According to r²SCAN, Pt₂LaSi₂ (space group P4/nmm) has a formation energy of -1.19 eV per atom.
At the r²SCAN level, paraelectric hexagonal GaYO₃ shows a bulk modulus B_0 of 180 GPa.
At the r²SCAN level, InZn₂LiSe₄ (space group Pmn2₁) shows a magnetic moment per atom of 0.00 μB per atom.
At the r²SCAN+rVV10 level, Sn₂ScKS₆ (space group C2/m) (remark: the crystal is unstable) shows an exothermicity of the O₂ uptake reaction of 5.94 eV per molecule.
At the HSE level, AgAlTe2 (space group I-42d) shows a theoretical smallest direct gap of 2.07 eV. When it is measured, the band gap is 2.27 eV.
According to HSE, Ta₈CdSr₃O₂₄ (space group P3̄1m) has a formation energy of -2.97 eV per atom.
At the r²SCAN level, CsLiMgSn (space group Pmn21) shows a cell volume per atom of 35.5 A^3/atom.
At the r²SCAN level, RuFeLiI₆ (space group P312) shows a formation energy of -0.48 eV per atom.
At the r²SCAN level, Ga₄FeN₅ (space group C2) shows a maximum local magnetic moment of 3.41 μ_B, a spontaneous magnetization of 0.00 T and a min(E_non-FM) − E_FM of -430 meV per magnetic atom.
According to HSE06 with spin-orbit coupling, Ga₃CuScLi₃ (space group R3m) has a HSE06 band gap reduction due to spin-orbit coupling of 0.00 eV.
According to HSE, AlSiP3 (space group Pnma) has a theoretical bandgap of 0.87 eV.
At the r²SCAN+rVV10 level, β-barium hexafluorozirconate shows a cell volume per atom of 14.6 A^3/atom. Experimentally, it has a volume of 15.02 Å³/atom (293 K, diffraction).